DFT results

Si substituting for Ni in Ni2GeO4 in Fd-3m (1 in 8) was studied in HSE06, where its calculated largest eigenvalue gap in the neighborhood of the Fermi level equals 1.742 eV, its calculated electronic gap between occupied and empty levels equals 1.742 eV, its total spin moment per cell equals 14 μ_B and its largest atomic spin magnetic moment equals 1.733 μ_B.

Within HSE06, Ta substituting for Zr in ZrF4 in I41/amd (1 in 8) is found to have a calculated largest eigenvalue gap in the neighborhood of the Fermi level of 5.716 eV, a calculated electronic gap between occupied and empty levels of 2.367 eV, a total spin moment per cell of 1 μ_B and a largest atomic spin magnetic moment of 0.577 μ_B.

Within HSE06, Pb6SSe3Te2 in C2/m is found to have a calculated largest eigenvalue gap in the neighborhood of the Fermi level of 0.880 eV and a calculated electronic gap between occupied and empty levels of 0.880 eV.

Within HSE06, tetragonal KAg₂PSe₄ in I4̄2m, #121 is found to have a calculated largest eigenvalue gap in the neighborhood of the Fermi level of 1.446 eV and a calculated electronic gap between occupied and empty levels of 1.446 eV.

When undoped CdGeP2 (chalcopyrite, I-42d) is measured, the band gap is 1.8 eV (298 K). Within BEEF-vdW, substitutional sulfur on the phosphorus site in chalcopyrite CdGeP₂ in I4̄2d, #122 (1/16 substitution) is found to have a calculated largest eigenvalue gap in the neighborhood of the Fermi level of 0.661 eV and a calculated electronic gap between occupied and empty levels of 0.000 eV.

Within HSE06, Er substituting for Sc in thortveitite (Sc2Si2O7) in C2/m (1 in 8) (remark: doubtful) is found to have a calculated largest eigenvalue gap in the neighborhood of the Fermi level of 6.509 eV.

Within PBEsol, substitutional lead on the thallium site in rhombohedral Na₂AgTlF₆ in R3, #146 (1/4 substitution) is found to have a calculated largest eigenvalue gap in the neighborhood of the Fermi level of 1.611 eV and a calculated electronic gap between occupied and empty levels of 0.000 eV.

BaCuCrTe3 in P21/m was studied in HSE06, where its calculated largest eigenvalue gap in the neighborhood of the Fermi level equals 0.382 eV, its calculated electronic gap between occupied and empty levels equals 0.382 eV and its largest atomic spin magnetic moment equals 3.469 μ_B.

rhombohedral Ag₃NO₃Se in R3c, #161 was studied in optB88-vdW, where its calculated largest eigenvalue gap in the neighborhood of the Fermi level equals 0.664 eV and its calculated electronic gap between occupied and empty levels equals 0.664 eV.

Within HSE06@PBE, a neutral fluorine vacancy defect in matlockite-type BaFCl (calculated in a cell of 24 atoms) is found to have a calculated largest eigenvalue gap in the neighborhood of the Fermi level of 5.049 eV, a calculated electronic gap between occupied and empty levels of 1.160 eV, a total spin moment per cell of 1 μ_B and a largest atomic spin magnetic moment of 0.028 μ_B.

Within HSE06, triclinic Ga₁₄Se₇BiTe₁₃ in P1, #1 is found to have a calculated largest eigenvalue gap in the neighborhood of the Fermi level of 1.587 eV and a calculated electronic gap between occupied and empty levels of 0.000 eV.

InGa3As2Sb2 in C2 was studied in evGW@r2SCAN, where its calculated largest eigenvalue gap in the neighborhood of the Fermi level equals 0.735 eV and its calculated electronic gap between occupied and empty levels equals 0.735 eV.

Within DD-r2SCANH+SOC, Ga8PAs7 in I-42m is found to have a calculated largest eigenvalue gap in the neighborhood of the Fermi level of 1.458 eV and a calculated electronic gap between occupied and empty levels of 1.458 eV.

When undoped Ag3PS4 (Pmn21) is measured, the band gap is 2.43 eV (powder, diffuse reflectance). Se substituting for P in Ag3PS4 in Pmn21 (1 in 4) was studied in HSE06, where its calculated largest eigenvalue gap in the neighborhood of the Fermi level equals 2.006 eV and its calculated electronic gap between occupied and empty levels equals 0.000 eV.

monoclinic Mg₂C₃ in C2/m, #12 was studied in HSE06, where its calculated largest eigenvalue gap in the neighborhood of the Fermi level equals 2.326 eV and its calculated electronic gap between occupied and empty levels equals 2.326 eV.

Substitutional nitrogen on the oxygen site (site 2 of 4) in monoclinic MgZrTa₂O₈ in P2, #3 (1/16 substitution) was studied in HSE06, where its calculated largest eigenvalue gap in the neighborhood of the Fermi level equals 2.397 eV, its calculated electronic gap between occupied and empty levels equals 2.397 eV and its total spin moment per cell equals 1 μ_B.